According to PBEsol, hexagonal In1 Ni2 Sn1 (P6₃/mmc) has a V/N of 16 A^3/atom.
At the r²SCAN level, RbHI2 (I4/mcm) shows a V/N of 38 A^3/atom.
At the r²SCAN level, monoclinic Cu2 Pd1 (C2/m) (at 8 GPa) shows a V/N of 12 A^3/atom.
According to PET-MAD-S 1.6+D3(BJ) (machine-learned potential), orthorhombic Cd1 Se1 Te1 Zn1 (I2₁2₁2₁) has a V/N of 28 A^3/atom.
At the r2SCAN+D4 level, monoclinic Bi1 Sb3 Se1 Te5 (Cm) shows a V/N of 33 A^3/atom.
Experimentally, unstrained AgAlS2 (I-42d) has a volume of 20.80 Å³/atom (diffraction). According to PET-OMAD-S (machine-learned potential), chalcopyrite AgAlS2 (I-42d) (+1% uniaxial strain along [001]) has a V/N of 21 A^3/atom.
According to PBEsol, tetragonal Cu1 Nb1 Rh2 (P4/mmm) has a V/N of 14 A^3/atom.
At the PET-MAD-S 1.6 (machine-learned potential) level, TiSi2-type RuAl₂ (-3% biaxial strain in the (001) plane) shows a V/N of 13 A^3/atom.
According to MS-B86bl, tetragonal Ag1 Ge1 In1 S4 (I4̄) has a V/N of 26 A^3/atom.
At the SG4 level, monoclinic Ag6 In1 (C2/m) shows a V/N of 17 A^3/atom.
At the HSE06 level, orthorhombic Br1 I1 O1 Sr2 (Ima2) (-1.5% biaxial strain in the (100) plane) shows a V/N of 30 A^3/atom.
At the PBEsol level, tetragonal Ba1 Ga2 Sr1 (P4/mmm) shows a V/N of 30 A^3/atom.
According to r²SCAN, cubic Hf1 Ir1 Li1 Sn1 (F4̄3m) has a V/N of 17 A^3/atom.
At the MACE-MPA-0 (machine-learned potential) level, Sn3Si3GeC3 (Cm) shows a V/N of 17 A^3/atom.
At the PBEsol level, Sc3InN4 (Pmmm) (-2.4% biaxial strain in the (010) plane) shows a V/N of 11 A^3/atom.
According to LDA, cubic Cr4 V1 Zr1 (F4̄3m) has a V/N of 13 A^3/atom.